Simulation summary

Ba3Al10TiO20 in C2/m
functional: r²SCAN
root-mean-square displacement of Ba along one axis at 0 K: 0.038 Å
root-mean-square displacement of Al along one axis at 0 K: 0.043 Å
root-mean-square displacement of Ti along one axis at 0 K: 0.039 Å
root-mean-square displacement of O along one axis at 0 K: 0.055 Å

ordered Sr0.8Ca0.2F2 in I4/m, at T = 600 K
functional: r²SCAN
κL,a: 2.6 W/(m K)
b-direction phonon thermal conductivity kph: 2.6 W/(m K)
LTC along the c-axis: 2.7 W/(m K)

KSbS2 in C2/c
functional: r2SCAN+rVV10 and r2SCAN
electron–LO-phonon coupling constant αe: 1.86
polaronic binding energy of a conduction electron: 53 meV
polaronic electron mass: 0.75 mₑ
dimensionless Fröhlich hole–phonon coupling constant: 2.22
hole polaron binding energy: 63 meV
polaron-renormalised hole mass: 1.2 mₑ

SrThBr6 in Pmma, electrons
functional: HSE06 + SOC
900 K Seebeck coefficient when doped to 1e+18 carriers per cubic centimeter: -700 μV K⁻¹
900 K Seebeck coefficient when doped to 1e+19 carriers per cubic centimeter: -501 μV K⁻¹
900 K Seebeck coefficient when doped to 1e+20 carriers per cubic centimeter: -304 μV K⁻¹
900 K Seebeck coefficient when doped to 1e+21 carriers per cubic centimeter: -116 μV K⁻¹

Ba6SeTe5 in C2/m, at T = 300 K
functional: r2SCAN+rVV10
phononic part of the thermal conductivity: 4.8 W/(m K)
isotope-pure lattice thermal conductivity (LTC): 4.8 W/(m K)
phonon thermal conductivity for a grain size of 100 nm: 3.3 W/(m K)
lattice thermal diffusivity αL: 4.9 mm²/s
CV per unit volume: 0.97 MJ/(m³ K)
anharmonic phonon linewidth as a percentage of phonon frequency (weighted by heat capacity): 0.98

BaO2 in Pnma
functional: r²SCAN
average on-site force constant of Ba: 106 N/m
average on-site force constant of O: 175 N/m

ordered In0.75Ga0.25P in P-43m
functional: r²SCAN
mean linear thermal expansivity at 1000 K: 6.1 10⁻⁶/K
mean linear thermal expansivity at 1300 K: 6.1 10⁻⁶/K

GeSb2Te4 in R3m, at T = 300 K
functional: r2SCAN+rVV10
phononic part of the thermal conductivity: 1.3 W/(m K)
isotope-pure lattice thermal conductivity (LTC): 1.4 W/(m K)
phonon thermal conductivity for a grain size of 100 nm: 1.1 W/(m K)
lattice thermal diffusivity αL: 1.0 mm²/s
CV per unit volume: 1.29 MJ/(m³ K)
anharmonic phonon linewidth as a percentage of phonon frequency (weighted by heat capacity): 2.6
expt.: GeSb2Te4 (alloy, R-3m): thermal conductivity 1.4 W/(m K) (in the basal plane, 300 K, less the electrons' part, total conductivity less Wiedemann-Franz electronic part)

Na3SbO3 in I-43m
functional: r²SCAN
remark: signs depend on the cell's orientation
piezoelectric charge constant (d14): -1.2 pC/N

Ca2CrMnN4 in Pmmn
functional: r²SCAN
remark: has imaginary modes; without LO-TO splitting
highest Γ-point phonon frequency: 850 cm⁻¹

Tb2SiO4Se in Pbcm, at 600 K
functional: r²SCAN
median phonon mean free path for heat conduction: 6.2 nm
median velocity of the phonons responsible for heat conduction: 2.2 km/s
median phonon scattering time for heat-carrying modes: 3.5 ps

Ag2GeK2S4 in Fddd, at T = 300 K
functional: r²SCAN
phonon frequency at which cumulative κ_lat reaches 50% of the total: 28 cm⁻¹
phonon frequency at which cumulative κ_lat reaches 90% of the total: 258 cm⁻¹

Ga4SnO7 in Pmn21, holes
functional: HSE06 + SOC
maximum power factor per unit relaxation time (PF/τ) at room temperature: 12 ×10¹⁰ W/(m K² s)
maximum power factor per unit relaxation time (PF/τ) at 600 K: 19 ×10¹⁰ W/(m K² s)
maximum power factor per unit relaxation time (PF/τ) at 900 K: 19 ×10¹⁰ W/(m K² s)

Cs3I9Zr2 in P63/mmc
functional: r2SCAN and r2SCAN+rVV10
highest infrared-active longitudinal optical mode frequency: 197 cm⁻¹

MgTiIrAl in F-43m
functional: r²SCAN
maximum thickness-shear electromechanical coupling coefficient k²: 0.2 %
maximum effective transverse piezoelectric coefficient e31,f: 0.26 C/m²
maximum thin-film energy harvesting figure of merit: 0.21 GPa

TiSnS3 in Pnma
functional: r2SCAN + SOC
remark: The undoped crystal's own electrons and holes change the coefficient by 10 μV/K or more up to 10¹⁹ per cm³ at 600 K and up to 10²⁰ at 900 K, and the second set's often at heavier doping and lower temperature too. Those values hang on the gap, and on giving electrons and holes the same relaxation time. r2SCAN usually makes a gap too narrow. HSE06 gives these bands a gap of 0.82 eV
undoped Seebeck coefficient at room temperature in the density-of-states scattering model: 548 μV K⁻¹
undoped Seebeck coefficient at 600 K in the density-of-states scattering model: 287 μV K⁻¹
undoped Seebeck coefficient at 900 K in the density-of-states scattering model: 198 μV K⁻¹

CH4LiO3P in P21/c
functional: r2SCAN+rVV10
dNN(H–O): 1.00 Å
dNN(H–C): 1.09 Å
dNN(P–O): 1.51 Å
dNN(Li–O): 1.89 Å

BiInTe3 in P21/m, holes
functional: HSE06 + SOC
300 K Seebeck coefficient when doped to 1e+18 carriers per cubic centimeter: 478 μV K⁻¹
300 K Seebeck coefficient when doped to 1e+19 carriers per cubic centimeter: 339 μV K⁻¹
300 K Seebeck coefficient when doped to 1e+20 carriers per cubic centimeter: 166 μV K⁻¹
300 K Seebeck coefficient when doped to 1e+21 carriers per cubic centimeter: 42 μV K⁻¹

GaGe2NaO6 pyroxene, holes in the valence band
functional: r2SCAN + SOC
600 K Seebeck coefficient when doped to 1e+18 carriers per cubic centimeter: 787 μV K⁻¹
600 K Seebeck coefficient when doped to 1e+19 carriers per cubic centimeter: 589 μV K⁻¹
600 K Seebeck coefficient when doped to 1e+20 carriers per cubic centimeter: 392 μV K⁻¹
600 K Seebeck coefficient when doped to 1e+21 carriers per cubic centimeter: 205 μV K⁻¹

FeO4Ta in P2/c
functional: r2SCAN+U
dNN(Ta–O): 1.90 Å
dNN(Fe–O): 1.99 Å

KSb4F13 in I4/m, holes
functional: r2SCAN + SOC
remark: The holes are so heavy that they may hop rather than move in bands, which the calculation assumes
900 K Seebeck coefficient when doped to 1e+18 carriers per cubic centimeter: 831 μV K⁻¹
900 K Seebeck coefficient when doped to 1e+19 carriers per cubic centimeter: 633 μV K⁻¹
900 K Seebeck coefficient when doped to 1e+20 carriers per cubic centimeter: 435 μV K⁻¹
900 K Seebeck coefficient when doped to 1e+21 carriers per cubic centimeter: 238 μV K⁻¹

Ca2NiPdZn in Imm2
functional: r²SCAN
ħω_ph at 50% of cumulative ρ(77 K): 12 meV

GeInTe3 in P-31m
functional: HSE06 + SOC
intrinsic σ/τ along the a axis at 600 K: 0.0028 ×10¹⁸ per Ω m s
intrinsic σ/τ along the a axis at 900 K: 0.071 ×10¹⁸ per Ω m s
undoped conductivity σ along lattice vector c divided by scattering time τ at 600 K: 0.0019 ×10¹⁸ per Ω m s
undoped conductivity σ along lattice vector c divided by scattering time τ at 900 K: 0.061 ×10¹⁸ per Ω m s

AgAuF6 in P312
functional: r²SCAN
remark: signs depend on the cell's orientation
r22^el: 24.5 pm/V
r41^el: 0.00 pm/V